Experimentally, CoCN2 (P63/mmc) has a volume of 10.49 Å³/atom (293 K, diffraction).
Task: estimate the r²SCAN+rVV10 result for cobalt cyanamide in R-3m, #166.
Answer: V/N 8.8 Å³ per atom

Task: estimate the PBEsol result for MgS2TeZn2 in P3m1, #156.
Answer: calculated E_g 0.47 eV

Q: What does Stillinger-Weber (force field) give for CdSTe2Zn2 in I-4m2, #119 (+3% uniaxial strain along [001], other dimensions held)?
A: The lowest zone-center optical phonon frequency (negative if imaginary) is 69.81 cm-1.

Task: estimate the MACE-MPA-0 (machine-learned potential) result for Mg5O6Zn in P4/mmm, #123.
Answer: V/N 9.7 Å³ per atom

Task: estimate the MS1 result for CdScSe2 in P4/mmm, #123.
Answer: formation enthalpy -1.03 eV atom⁻¹

Task: estimate the Stillinger-Weber (force field) result for ordered Hg0.2Zn0.8Te in R3m, #160 (-1.5% uniaxial strain along [1-100]).
Answer: V/N 29.2 Å³ per atom

Q: What does r²SCAN give for Ni2PdTi6W3 in Immm, #71?
A: The mean Pd–neighbor distance (8 nearest neighbors) is 2.710 Å.

Experiment gives SiO2 (P3221) a shear modulus of 44.1 GPa (single crystal, Hill average of measured single-crystal constants). Experiment gives SiO2 (amorphous, fused quartz) a Young's modulus of 73 GPa.
Task: estimate the PET-OMAD-S (machine-learned potential) result for β-cristobalite silicon(IV) oxide in I-42d, #122.
Answer: G_H 29.59 GPa, Young's modulus E in the Hill approximation 61.64 GPa, elastic tensor component C11 81.01 GPa, elastic tensor component C12 -37.95 GPa, elastic tensor component C13 13.37 GPa and elastic tensor component C33 78.18 GPa

Task: estimate the HSE12s result for GaP2 in Pa-3, #205 (on the lattice of SiP2) (remark: doubtful).
Answer: density of states within about 0.4 eV of the Fermi energy 0.345 states/eV per atom

Task: estimate the HSE06 result for Hf2Sn in P63/mmc, #194.
Answer: lowest zone-center optical phonon frequency (negative if imaginary) 64.84 cm-1

Q: What does HSE06 give for AlIn2Sb3 in P3m1, #156?
A: The calculated minimum direct band gap is 0.792 eV.

Q: What does r²SCAN give for ordered In0.5Ga0.5BN2 in R3m, #160?
A: The ρ_calc is 5.737 g/cm^3, the average nearest-neighbour interatomic distance is 1.689 Å, the unit-cell edge length a is 2.966 Å, the lattice constant c is 29.89 Å and the mean bond length between the B site and its 4 nearest neighbours is 1.717 Å.

Q: What does r²SCAN give for In4NP2As in R3m (at 8 GPa)?
A: The density of states within about 0.2 eV of the Fermi energy is 0.063 states/eV per atom.

Q: What does PBEsol+D3(BJ) give for Ca2P2Sn in Cmc21, #36?
A: The directionally averaged hole effective mass (harmonic mean) is 0.501 m₀.

Task: estimate the PBEsol result for Au3Mg in I4/mmm, #139.
Answer: bulk resistivity at room temperature 5.3 uOhm cm

Q: What does PBEsol give for Be4OTe3 in P-43m, #215?
A: The G_H is 47.98 GPa, the Young's modulus E in the Hill approximation is 119.4 GPa, the maximum phonon frequency at Γ (simulation cell) is 553.8 cm-1, the enthalpy of mixing ΔH_mix from the F-43m end members BeTe and BeO is 383.6 meV/atom, the Poisson's ratio ν_H in the Hill approximation is 0.244 and the polycrystalline longitudinal sound velocity is 5.208 km/s.

Task: estimate the RPA@r²SCAN result for C2HfV2 in R-3m, #166.
Answer: formation enthalpy -0.60 eV atom⁻¹

Task: estimate the r²SCAN result for Ba2Zn3 in P-3m1, #164.
Answer: formation enthalpy -0.18 eV atom⁻¹

Task: estimate the PBEsol+D3 result for Ba3Se2Te in P-3m1, #164.
Answer: formation enthalpy -1.94 eV atom⁻¹

Task: estimate the GFN1-xTB (tight binding) result for ordered AlP0.5As0.5 in P3m1, #156 (at 0.5 GPa).
Answer: V/N 21.3 Å³ per atom

In experiments on CdSe (hexagonal, P63mc), the band gap is 1.75 eV (293 K).
Q: What does HSE06 give for cadmium(II) selenide in I4/m, #87?
A: The calculated minimum direct band gap is 1.660 eV.

Q: What does rev-vdW-DF2 give for Ta3Ru4Cu in Pmmm (+4.5% uniaxial strain along [001], other dimensions held)?
A: The density of states within about 0.2 eV of the Fermi energy is 0.352 states/eV per atom.

Task: estimate the vdW-DF-cx result for α-elemental nitrogen in Pa-3, #205 (remark: doubtful: the result may have an error that comes from the set-up or the analysis).
Answer: lowest zone-center optical phonon frequency (negative if imaginary) 43.60 cm-1

Q: What does HSE12 give for Br4Cl2NaTeTl in C2, #5?
A: The calculated minimum direct band gap is 3.409 eV, the directionally averaged hole effective mass (harmonic mean) is 0.994 m₀, the G_H is 3.92 GPa, the Young's modulus E in the Hill approximation is 10.51 GPa, the Poisson's ratio ν_H in the Hill approximation is 0.340 and the polycrystalline longitudinal sound velocity is 2.064 km/s.